At the DFT-PBEsol level, the Nb-Ru-Zn compound NbRu₂Zn (space group Fm-3m) shows an atomic volume of 14.3 Å³/atom.
At the r2SCAN+rVV10 level, Cs₃BAs₂ (space group Immm) shows an atomic volume of 38.9 Å³/atom.
At the DFT-r2SCAN level, KOCN (space group Ima2) shows an atomic volume of 15.9 Å³/atom.
According to DFT-r2SCAN, LiKSO₄ (space group P6₃) has an atomic volume of 14.1 Å³/atom. As measured, it has a volume of 14.12 Å³/atom (diffraction).
According to DFT-r2SCAN, the Mg-Zn-Ga compound Mg₂ZnGa₂ (space group P4/mbm) has an atomic volume of 18.4 Å³/atom.
At the r2SCAN+rVV10 level, Cs₂CrCl₆ (cesium chromium chloride) (space group I4/mmm) shows an atomic volume of 28.5 Å³/atom.
At the DFT-r2SCAN level, BaMg3SiN4 (space group I41/a) shows an atomic volume of 13.0 Å³/atom.
At the DFT-PBEsol level, Li2SrHg2 (space group I4/mmm) shows an atomic volume of 22.7 Å³/atom.
According to DFT-r2SCAN, Ti₃Sc₂CN₄ (space group R-3m) has an atomic volume of 10.3 Å³/atom.
At the HSE06+D3 level, TlOH (space group Cmc21) shows an atomic volume of 16.9 Å³/atom.
At the r2SCAN+rVV10 level, Cs2CeI6 (space group Fm-3m) shows an atomic volume of 45.8 Å³/atom.
According to DFT-r2SCAN, LaY2PdAg2 (space group P4/mmm) has an atomic volume of 24.1 Å³/atom.